scandium copper silicide ScCu2Si (No. 63), arsenic-for-silicon substitution, site fraction 1/8 by r²SCAN -> length of lattice vector a 3.855 Å, lattice constant b 9.465 Å, cell length c 6.390 Å, average of the 9 shortest interatomic distances from the doping site 2.588 Å, volume change per atom 0.609 %
ZrSnS3Se (No. 156), lead-for-tin substitution (site 1 of 2), site fraction 1/6 by r2SCAN+D3(BJ) -> length of lattice vector a 3.706 Å, cell length c 24.01 Å, average of the 6 shortest interatomic distances from the doping site 2.665 Å, volume change per atom 0.585 %
rubidium sodium gold oxide RbNa2AuO2 (No. 58) by HSE06 -> length of lattice vector a 5.627 Å, lattice constant b 10.12 Å, cell length c 4.038 Å, density 5.204 g/cc, mean NN distance 2.255 Å, minimum interatomic distance 2.003 Å [measured: a = 5.59, b = 9.928, c = 4.086 Å (diffraction, on the paper's own axes)]
Au7In3 (P-3c1), Hg substituting for Au (next to 7 Au and 3 In), 1 in 42 by r²SCAN -> length of lattice vector a 12.38 Å, cell length c 8.709 Å, average of the 10 shortest interatomic distances from the doping site 2.985 Å, volume change per atom 0.522 %